SrSiF (#166) by r²SCAN -> B0 65 GPa
Hf3TiO2 (#12) by SevenNet-0 (machine-learned potential) -> B0 113 GPa
Y4CGe2 (I4/mmm) by PBEsol -> B0 81 GPa
TaFe2B (#63) by MACE-MPA-0 (machine-learned potential) -> B0 252 GPa
ZrV5Cr2 (#139) by PBEsol -> B0 185 GPa
Ca2PbI6 (#162) by r²SCAN+D3(BJ) -> B0 13 GPa
In4AlAs4Sb (#44) by r²SCAN -> B0 57 GPa
Be2ZnSe2Te (I-4m2) by SevenNet-0 (machine-learned potential) -> B0 68 GPa
MgLaIrGe2 (C2) by MACE-MPA-0 (machine-learned potential) -> B0 83 GPa
Sr2Ca3Pt2 (#12) by PET-OMat-S (machine-learned potential) -> B0 27 GPa
ScCuGa2 (#63) by r²SCAN -> B0 105 GPa
NbFePd4 (#65) by MACE-MPA-0 (machine-learned potential) -> B0 159 GPa
Nb5Cd (#65) by PET-MAD-S 1.6 (machine-learned potential) -> B0 134 GPa
GaSnO3 (#162) by r²SCAN -> B0 109 GPa
MgCdZn2S4 (#121) by PET-OMAD-S (machine-learned potential) -> B0 66 GPa
LiSr2CuO4 (#123) by N12 -> B0 102 GPa
BaLaFeSnO6 (Pc) by HSE06 (remark: not the ground state) -> B0 163 GPa
Ta2Fe3Co (#194) by MACE-MPA-0 (machine-learned potential) -> B0 187 GPa
Hf6ZnBi2 (P-62m) by r²SCAN -> B0 115 GPa
zirconium germanate (ZrGeO4) (#119) by r²SCAN -> B0 189 GPa; vs expt.: ZrGeO4 (I41/a): bulk modulus 238 GPa (high-pressure angle-dispersive powder X-ray diffraction)
NbPt6Ga (P4/mmm) by PBEsol -> B0 260 GPa
Zr6MoCu (#47) by PBEsol -> B0 113 GPa
FePt2Ga (#123) by PBEsol -> B0 218 GPa
Ag2ZnBr2I2 (#1) by r²SCAN -> B0 16 GPa